crystal	symmetry	case	method	remark	computed Eg [eV]	expt.
ZnGaInO4	R3m, no. 160	-	PBE	-	1.11	ZnGaInO4 (R-3m): band gap = 3.27 eV (powder, optical gap)
PbSnPBi	R3m, no. 160	-	RPBE+D3	doubtful: the gap is so narrow that the bands may be crossed or inverted	0.11	-
Cu2InAlO4	P2/m	-	revPBE	-	1.12	-
Ga3P2Sb	P2/m, no. 10	cell parameters taken from Ga3As2Sb	LDA (VWN)	-	0.00	Ga3P2Sb (alloy, F-43m): band gap = 1.65 eV (film)
rock salt NaBr	-	at a pressure of 4.5 GPa	HSE06@PBE	-	5.84	NaBr (NaCl structure, Fm-3m) at ambient pressure: band gap = 7.5 eV (approximate value)
ordered In0.5Ga0.5S	R3m, no. 160	-	PBEsol	-	0.83	-
AgNO3	R3m, no. 160	-	HSE06@PBE	-	3.65	-
HfSrTe6	-	freestanding sheet, +2% equibiaxial in-plane strain	PBE	-	0.00	-
WO3	Pm-3m, no. 221	-4.5% strain along the [001] axis, no transverse cell relaxation	GW (G0W0 from PBE)	-	0.88	unstrained WO3 (monoclinic, P21/c): band gap = 2.8 eV
InS	-	freestanding sheet	HSE06@PBE	-	2.76	-
MgCd2ZnTe4	P3m1	-	PBE0	-	2.54	-
Sn2Cu3Ag3	Pmm2, no. 25	biaxially strained by -1% in the (001) plane	PBEsol	-	0.00	-